[PET-MAD-S 1.6 (machine-learned potential)] AlB2-type YB2 (remark: without LO-TO splitting): highest optical phonon frequency at Γ = 583 1/cm
[SevenNet-0 (machine-learned potential)] cubic SbIn (Pm-3m), on the lattice of RhIn (remark: without LO-TO splitting): highest optical phonon frequency at Γ = 119 1/cm [observed: unstrained SbIn (zinc blende, F-43m): highest zone-centre phonon 180 cm⁻¹ (Raman spectroscopy)]
[PBE] rocksalt RbCl (Fm-3m) (remark: without LO-TO splitting): highest optical phonon frequency at Γ = 102 1/cm [observed: RbCl (Fm-3m): highest zone-centre phonon 118 cm⁻¹ (film, far-infrared transmission)]
[PBEsol] cubic Li3Sb (remark: without LO-TO splitting): highest optical phonon frequency at Γ = 344 1/cm
[PBEsol] cubic Mo2WNb (Fm-3m) (remark: without LO-TO splitting): highest optical phonon frequency at Γ = 251 1/cm
[PBEsol] zinc-blende GaP (F-43m) (remark: without LO-TO splitting): highest optical phonon frequency at Γ = 357 1/cm [observed: highest zone-centre phonon 367.3 cm⁻¹ (zinc blende, 300 K, Raman scattering)]
[r²SCAN+D3(BJ)] tetragonal CuKTe (P4/nmm) (remark: without LO-TO splitting): highest optical phonon frequency at Γ = 155 1/cm
[r2SCAN] vacancy-ordered double perovskite Cs2TeI6, at 2 GPa (remark: without LO-TO splitting): highest optical phonon frequency at Γ = 169 1/cm